Simulation summary

r2SCAN predicts that BaCu<sub>2</sub>Cd(CN)<sub>4</sub> in P4/mmm has a mean atomic volume of 19.8 Å³/atom.
r2SCAN gives K<sub>3</sub>Bi<sub>8</sub> in P-4m2 a mean atomic volume of 38.3 Å³/atom.
PBEsol predicts that Mg<sub>3</sub>WN<sub>4</sub> in Pmn2<sub>1</sub> has a mean atomic volume of 12.8 Å³/atom.
r²SCAN+rVV10 predicts that RbS in P6<sub>3</sub>/mmc has a mean atomic volume of 32.5 Å³/atom. Experiment gives RbS (R-3m) a volume of 39.38 Å³/atom (diffraction).